Computed values

tetragonal BaWO4 | RPBE | bulk modulus 46 GPa [observed: bulk modulus 52 GPa (scheelite, 300 K, powder x-ray diffraction under pressure)]
magnesite (MgCO3) [R-3c] | DFT (PBEsol) | static dielectric constant κ 6.9 [observed: static permittivity 8.1 (291 K, at 0.2 MHz)]